Calculated properties

FeCo2PdNi4 in Pmmm
functional: PBEsol
V/N: 11 Å³/atom

Hf2Co3Si4 in P21/c
functional: r2SCAN
V/N: 13 Å³/atom

Sr2MgSb2 in Cmc21
functional: PET-MAD-S 1.6 (machine-learned potential)
V/N: 34 Å³/atom

Ti2PtAl3 in P63/mmc
functional: PET-OMat-S (machine-learned potential)
V/N: 16 Å³/atom

InGa3As2P2 in Pmm2
functional: r2SCAN
V/N: 23 Å³/atom

Sc2InAlN4 in P4mm
functional: HSE06
V/N: 11 Å³/atom

SnAsTe3 in P21/m
functional: r2SCAN
V/N: 32 Å³/atom

In5PAsSb3 in Imm2
functional: PET-OMAD-S (machine-learned potential)
V/N: 31 Å³/atom

Ti3Co2Ru2Al in C2/m
functional: PBEsol
V/N: 13 Å³/atom

RhPd3As8 in R-3
functional: SevenNet-0 (machine-learned potential)
V/N: 19 Å³/atom

ε-dititanium nitride
functional: PBEsol
V/N: 12 Å³/atom
experimental value: volume = 12.37 Å³/atom (diffraction)

TiPt5 in P2/m
functional: PET-OMat-S (machine-learned potential)
V/N: 15 Å³/atom

Ge3Si in Pmc21
functional: PET-OMat-S (machine-learned potential)
V/N: 23 Å³/atom

Ti2Co3Ge in P63/mmc
functional: SevenNet-0 (machine-learned potential)
V/N: 13 Å³/atom

Y3Cu4Ge4 in Immm
functional: r2SCAN
V/N: 17 Å³/atom

Mo3Ru5 in P-6m2
functional: PBEsol
V/N: 14 Å³/atom